First-principles data

Nb3Ru5Ni4 (Pmmm)
functional: HSE06
theoretical band gap: 0.0 eV

Bi2OS2 (P4/nmm)
functional: HSE06+D3
theoretical band gap: 1.3 eV
experiment: band gap 0.99 eV (tetragonal layered, CeOBiS2 type, powder, diffuse reflectance)

T′-La2CuO4, +0.8% biaxial strain in the (100) plane
functional: optB88-vdW
theoretical band gap: 0.0 eV

ordered ScTe0.5S0.5 (P4/mmm)
functional: r2SCAN
theoretical band gap: 0.0 eV

Y5OSe4 (I4/m)
functional: r2SCAN+D3(BJ)-ATM
theoretical band gap: 0.0 eV

1T-TiS2, +1% uniaxial strain along [0001]
functional: rev-vdW-DF2
theoretical band gap: 0.0 eV
experiment: TiS2 (P-3m1): band gap 0.3 eV (give or take 0.1, an indirect gap, at an unstated temperature, by angle-resolved photoemission, on a nearly stoichiometric sample)

Ag3SnF7 (R3m)
functional: r2SCANh
theoretical band gap: 2.1 eV

CaPb2Hf3O9 (Cmmm), at 4.5 GPa
functional: GW (G0W0@PBE)
theoretical band gap: 3.5 eV

ordered Cd0.8Zn0.2O (R3m), at 8 GPa
functional: SOGGA
theoretical band gap: 0.0 eV
experiment: Cd0.8Zn0.2O (alloy, Fm-3m): optical gap 2.52 eV (film, Optical gap)

ZrSeTe (I212121)
functional: GW (G0W0@r2SCAN)
theoretical band gap: 2.2 eV

SrAg2Se2 (C2/c), on the lattice of SrAg2Te2
functional: HSE06
theoretical band gap: 1.2 eV

ordered LaSc1.5Ga0.5N3 (Pm)
functional: GW (G0W0@r2SCAN)
theoretical band gap: 0.7 eV